First-principles data

compound, space group, case, theory, remark, result, experiment
zinc-blende CdS, -, -, PET-OMat-S+D3(BJ) (machine-learned potential), without LO-TO splitting, top optical phonon 232 cm-1, "CdS (F-43m): highest zone-centre phonon = 246 cm⁻¹ (film, 4.1 nm, 100 K, in situ resonant Raman)"
In3GaAl2Sb6, P-4m2, +2% biaxial strain in the (001) plane, DFT-PBEsol, doubtful: the gap is so narrow that the bands may be crossed or inverted, calculated band gap 0.10 eV, -
rock-salt GeTe, -, -3% (001) biaxial strain, MACE-MPA-0 (machine-learned potential), -, volume 25.5 Å³/atom, unstrained GeTe (Fm-3m): volume = 26.81 Å³/atom (diffraction)
tetragonal BaSr2Nb3O9, "P4/mmm, No. 123", +1.6% (110) biaxial strain, DFT-PBEsol, -, volume 13.4 Å³/atom, -
Cu2InGaO4, P-3m1, +1% uniaxial strain along [0001], DFT-PBEsol, -, lowest optical phonon at the zone centre (negative if imaginary) 44.53 cm⁻¹, -
cubic BaSnHfTiO6, "F-43m, No. 216", -, DFT-r2SCAN, -, lowest optical phonon at the zone centre (negative if imaginary) -151.0 cm⁻¹, -
K2NaGaAs2, Ibam, -, PBE0@PBE, -, calculated smallest direct gap 2.285 eV, -
MnBr2, C2/m, +0.8% biaxial strain in the (001) plane, LDA+U, -, largest spin moment on one atom 4.564 μB, "unstrained MnBr2 (CdI2 type, P-3m1): ordered moment = 5 μB (for Mn)"
hexagonal H4NF, "P6_3mc, No. 186", -, DFT-PBEsol, doubtful, hole mass (harmonic mean over directions) 7.205 m_e, -
monoclinic Ga2AlPAs2, "Pm, No. 6", +2% (001) biaxial strain, DFT-PBEsol, -, mean electron mass 0.16 m_e, -
HS, P63mc, -, r²SCAN+rVV10, -, density 2.078 g/cm³; mean distance to the nearest neighbour 1.347 Å; lattice constant a 2.982 Å; lattice constant c 6.860 Å; shortest distance from H to another atom 1.347 Å, -
orthorhombic ordered YSc1.5AlIn0.5N4, "Pmm2, No. 25", shear strain of +5.4% between the [100] and [010] directions, HSE06+D3(BJ)-ATM, -, calculated band gap 1.61 eV, -
orthorhombic ordered Mg0.5Zn0.5O, "Pmn2_1, No. 31", +0.8% (001) biaxial strain, DFT-PBE, -, lowest optical phonon at the zone centre (negative if imaginary) 113.2 cm⁻¹; mean electronic relative permittivity 3.740; long-wavelength refractive index (mean over directions) 1.934, -
trigonal ordered Cd0.5Hg0.25Zn0.25Te, "P3m1, No. 156", "P3m1 configuration, 30% heteroatomic pairs", DFT-PBEsol, -, calculated band gap 0.19 eV, -
tetragonal ordered Hf0.75Ti0.25S2, "P-4m2, No. 115", -, DFT-HSE06, -, calculated band gap 1.22 eV, -
tetragonal HfSnO4, "P-4m2, No. 115", -, DFT-PBE, -, calculated band gap 1.97 eV, -